gray antimony (Sb) by DFT-PBE => mean atomic volume 32.5 Å³/atom [observed: volume = 30.20 Å³/atom (diffraction)]
orthorhombic NiB (space group Cmcm), -3.6% (100) biaxial strain by CHGNet 0.3.0 (machine-learned potential) => mean atomic volume 7.9 Å³/atom [observed: unstrained NiB (Cmcm): volume = 8.02 Å³/atom (diffraction)]
tetragonal W3Mo (space group P4_2/mmc) by DFT-PBEsol => mean atomic volume 15.9 Å³/atom
GaAlO3 (space group R3m), -1% biaxial strain in the (0001) plane by PET-OMat-S+D3(BJ) (machine-learned potential) => mean atomic volume 10.4 Å³/atom
hexagonal ScAuGe (space group P6_3mc) by DFT-r2SCAN => mean atomic volume 18.7 Å³/atom [observed: volume = 18.34 Å³/atom (diffraction)]
orthorhombic TiMo (space group Cmmm) by DFT (LDA) => mean atomic volume 15.1 Å³/atom
zinc-blende SnGe by DFT-PBEsol => mean atomic volume 28.5 Å³/atom
trigonal MoTaC2 (space group P-3m1) by DFT-r2SCAN => mean atomic volume 11.1 Å³/atom
rock-salt BaTe (space group Fm-3m) by DFT (LDA) => mean atomic volume 40.6 Å³/atom [observed: volume = 42.62 Å³/atom (diffraction)]
trigonal InAl2PAs2 (space group P3m1), uniaxially strained by -2.25% along [1-100] by GFN1-xTB (tight binding) => mean atomic volume 22.8 Å³/atom
cubic Li2CuSn (space group F-43m) by DFT (LDA) => mean atomic volume 14.5 Å³/atom [observed: volume = 15.49 Å³/atom (diffraction)]
NaTl-type LiCd (space group Fd-3m) by DFT-PBE => mean atomic volume 18.7 Å³/atom
elpasolite Cs2AgSbCl6, +3.6% (111) biaxial strain by DFT-PBEsol => mean atomic volume 30.4 Å³/atom [observed: unstrained Cs2AgSbCl6 (Fm-3m): volume = 30.32 Å³/atom (213 K, diffraction)]
zinc-blende GaAs, external pressure of 1 GPa by WC => mean atomic volume 22.9 Å³/atom [observed: GaAs (F-43m) at ambient pressure: volume = 22.59 Å³/atom (diffraction)]
rock-salt SrSe by MS2 => mean atomic volume 30.7 Å³/atom [observed: volume = 30.23 Å³/atom (diffraction)]
hcp Li (space group P63/mmc), +3% uniaxial strain along [0001] by PET-MAD-S 1.6 (machine-learned potential) => mean atomic volume 21.7 Å³/atom [observed: unstrained Li (P63/mmc): volume = 21.34 Å³/atom (78 K, diffraction)]